Computed values

formula  symmetry  system  method  remark  result  measured
Ag2AlGaS4  P3m1  (2,2) superlattice  HSE06  -  heat of formation -0.66 eV atom⁻¹  -
TiCrMo2C2N2  P-3m1  2 + 2 superlattice  PET-OMat-S (machine-learned potential)  -  heat of formation -0.43 eV atom⁻¹  -
MgZnC  F-43m  (1,1) superlattice  mTASK  -  directionally averaged hole effective mass (harmonic mean) 0.209 m₀  -
Sc3InS6  R3  -  PET-OMat-S (machine-learned potential)  -  mean atomic volume 21.7 Å³/atom  -
YNiPtB2C  Cmmm  (2,2) superlattice  r2SCAN  -  average distance d_avg from Ni to the 4 nearest atoms 2.117 Å  -
AgCu2I2Br2  P-42m  2 + 2 superlattice  WC  -  calculated electronic band gap 0.00 eV  -
PdCuTe2Se2  P2/m  (1,1) superlattice  HSEsol  -  N(E) within ~0.4 eV of EF 0.382 states/eV per atom  -
Te2Se  -  2D sheet, bilayer, 180° twist, Te on top of Se  rVV10  doubtful  EA 5.57 eV  -
Ta2Pd  P4/nmm  -  r2SCAN  -  mean atomic volume 17.0 Å³/atom  -
Zr2Co  I4/mmm  -  LDA  doubtful: it includes the strain energy of another functional's geometry  heat of formation -0.16 eV atom⁻¹  Zr2Co (I4/mcm): formation enthalpy = -79.3 kJ/mol (by direct synthesis calorimetry)
NbSiAs  P4/nmm  -  PBEsol+DMFT  -  maximum long-time d-shell magnetic moment in the paramagnetic phase 0.042 Bohr magnetons; maximum equal-time d-shell moment 1.702 Bohr magnetons; quasiparticle mass enhancement 1.053  -
scandium monotelluride (ScTe)  P63/mmc  -  PET-OMat-S (machine-learned potential)  -  heat of formation -1.15 eV atom⁻¹  -
Hg2Cd2S2TeSe  R3m  2 + 2 superlattice  Stillinger-Weber (force field)  -  mean atomic volume 27.7 Å³/atom  -
BaGaSnH  P3m1  -  PBEsol  doubtful: the gap is so narrow that the bands may be inverted  directionally averaged hole effective mass (harmonic mean) 0.058 m₀  -
AuZn2  Fm-3m  -  rSCAN  -  N(E) within ~0.4 eV of EF 0.345 states/eV per atom  -
Sc4CuAuZnAl  R-3m  (2,2) superlattice  r2SCAN+SOC  -  calculated electronic band gap 0.00 eV  -